Calculated properties

| crystal | symmetry | measured | method | magnetic moment [μB per atom] |
|---|---|---|---|---|
| B2O6SiSr | I-42d, No. 122 | - | r²SCAN | 0.00 |
| CeNiP | P63/mmc, No. 194 | - | r²SCAN | 0.34 |
| Ca9O2Sb6 | I4/m, No. 87 | - | r2SCAN+rVV10 | 0.00 |
| AsMnNi | F-43m, No. 216 | - | r²SCAN | 1.34 |
| AlMnNi | P4mm, No. 99 | - | r²SCAN | 0.00 |
| inverse Heusler Mn2NiSn | - | Mn2NiSn (alloy, Fm-3m): saturation moment per atom 0.7 μB (3 K, SQUID M(H) extrapolated from 7 T to zero field) | r²SCAN | 0.08 |
| Ca4LiOSb3 | I4/mcm, No. 140 | - | r2SCAN+rVV10 | 0.00 |
| MnFe4Co5 | P4/m | - | r²SCAN | 2.39 |